| Compound | Space group | Case | expt. | Theory | Remark | Result |
|---|---|---|---|---|---|---|
| Mg4Zn3 | P6/mmm | In substituting for Mg (14-fold site), 1 in 24 | - | r²SCAN+D3(BJ)-ATM | - | density of states within about 0.4 eV of the Fermi energy 0.289 states/eV per atom |
| Ti<sub>7</sub>Co<sub>6</sub> | No. 166 | - | - | MACE-MPA-0 (machine-learned potential) | - | minimum optical phonon frequency ω<sub>min</sub> at the Γ point (imaginary modes negative) 76.69 1/cm |
| PdAl<sub>2</sub> | No. 225 | Pb replacing Al (Pb<sub>Al</sub>), 1 out of 32 | - | DFT-r2SCAN | doubtful | ΔE<sub>sub</sub> 1.2 eV |
| (100)-oriented Au<sub>2</sub>Zn<sub>2</sub>In surface | No. 127 | film thickness 11.7 Å | - | PBEsol+SOC | - | specific surface energy 0.9 J/m^2 |
| GaAl<sub>3</sub>N<sub>2</sub>P<sub>2</sub> | No. 8 | - | - | DFT-r2SCAN | - | formation energy from the elements -0.7 eV/atom |
| (100)-oriented BaSrCa<sub>2</sub>Sb<sub>2</sub>O surface | No. 107 | film thickness 12.0 Å | - | DFT-r2SCAN | - | WF 3.0 eV |
| Ti<sub>3</sub>Sn | No. 221 | As replacing Sn (As<sub>Sn</sub>), 1 out of 8 | - | PET-MAD-S 1.6 (machine-learned potential) | - | ΔE<sub>sub</sub> -0.9 eV |
| BaRuPtO6 | P312 | neutral O interstitial, 27-atom cell, from the pure elements | - | DFT-r2SCAN | - | formation energy E<sub>f</sub> 0.8 eV |
| AuAl | No. 62 | Zn replacing Al (Zn<sub>Al</sub>), with 25% zinc | - | DFT-PBEsol | - | density of states within about 0.4 eV of the Fermi energy 0.227 states/eV per atom |
| Cd<sub>3</sub>ZnSSe<sub>3</sub> | No. 6 | Au replacing Cd (Au<sub>Cd</sub>) (site 1 of 3), 1 out of 12 | - | DFT-PBEsol | - | ΔE<sub>sub</sub> 2.0 eV |
| o-silicon diphosphide | No. 62 | sheet, number of layers: 3 | bulk SiP2 (orthorhombic layered, Pnma): smallest direct gap = 2.26 eV (polarisation-resolved reflectance contrast) | PBEsol+D3(BJ) | - | theoretical min. direct gap 1.234 eV |
| TaMn<sub>3</sub> | No. 156 | neutral Ta vacancy defect (v<sub>Ta</sub>) (next to 12 Mn and 4 Ta), supercell of 36 atoms | - | r²SCAN+rVV10 | not the ground state; doubtful | maximum spin magnetic moment on a single atom 3.616 μ_B |